Computed values

| crystal | space group | case | theory | remark | result | experiment |
|---|---|---|---|---|---|---|
| NbCrCN | P3m1 | ε_biax = +1% in the (11-20) plane | PBE | - | a-axis lattice constant 2.872 Å; unit cell dimension c 5.579 Å; mass density 7.180 g/cm^3; nearest-neighbor distance averaged over all atoms 2.108 Å; minimum first-shell coordination distance d_min of Cr 2.059 Å; first-shell Cr bond distance (max.) 2.100 Å | - |
| AlB2-type niobium diboride | P6/mmm | at 5 gigapascals | PBE | - | a-axis lattice constant 3.093 Å; unit cell dimension c 3.301 Å; mass density 6.954 g/cm^3; nearest-neighbor distance averaged over all atoms 2.001 Å; minimum first-shell coordination distance d_min of Nb 2.432 Å; first-shell Nb bond distance (max.) 2.432 Å | NbB2 (hexagonal, P6/mmm) at ambient pressure: density 6.98 g/cm³; NbB2 (ε, hexagonal, P6/mmm) at ambient pressure: a = 3.089, c = 3.303 Å |
| WTaAg2 | Imm2 | at 12 GPa | PBEsol | doubtful: the cells may differ in a second way, such as a distortion that only some of them made, so their differences needn't come from the stated change | a-axis lattice constant 2.684 Å; lattice parameter b 4.928 Å; unit cell dimension c 9.606 Å; mass density 15.18 g/cm^3; nearest-neighbor distance averaged over all atoms 2.684 Å; minimum first-shell coordination distance d_min of Ag 2.684 Å | - |
| cubic tungsten(VI) oxide | - | - | PBEsol | - | a-axis lattice constant 3.808 Å; mass density 6.971 g/cm^3; nearest-neighbor distance averaged over all atoms 1.904 Å | a = 3.772 Å (powder); WO3 (P21/c): density 7.16 g/cm³ (specific gravity) |
| CsBiF4 | R-3m | at 6 GPa | r2SCAN | - | a-axis lattice constant 4.073 Å; unit cell dimension c 22.56 Å; mass density 6.422 g/cm^3; nearest-neighbor distance averaged over all atoms 2.377 Å; minimum first-shell coordination distance d_min of Cs 2.817 Å; first-shell Cs bond distance (max.) 2.817 Å | - |
| ordered Sn0.25Si0.25Ge0.5 | R3m | ε_[0001] = +1.6%, uniaxial | PBE | - | a-axis lattice constant 4.161 Å; unit cell dimension c 20.86 Å; mass density 4.651 g/cm^3; nearest-neighbor distance averaged over all atoms 2.502 Å; minimum first-shell coordination distance d_min of Ge 2.434 Å; first-shell Ge bond distance (max.) 2.716 Å | - |
| NbWS3Te | Pmm2 | ε_[001] = +1.6%, uniaxial | PBE+D3(BJ) | - | a-axis lattice constant 3.283 Å; lattice parameter b 12.53 Å; unit cell dimension c 5.759 Å; mass density 7.016 g/cm^3; nearest-neighbor distance averaged over all atoms 2.475 Å; minimum first-shell coordination distance d_min of Te 2.722 Å | - |
| Lu2TaNbO8 | Immm | ε_[001] = -1.2%, uniaxial | r2SCAN | - | a-axis lattice constant 6.422 Å; lattice parameter b 6.848 Å; unit cell dimension c 6.947 Å; mass density 8.173 g/cm^3; nearest-neighbor distance averaged over all atoms 2.013 Å; minimum first-shell coordination distance d_min of Ta 1.950 Å | - |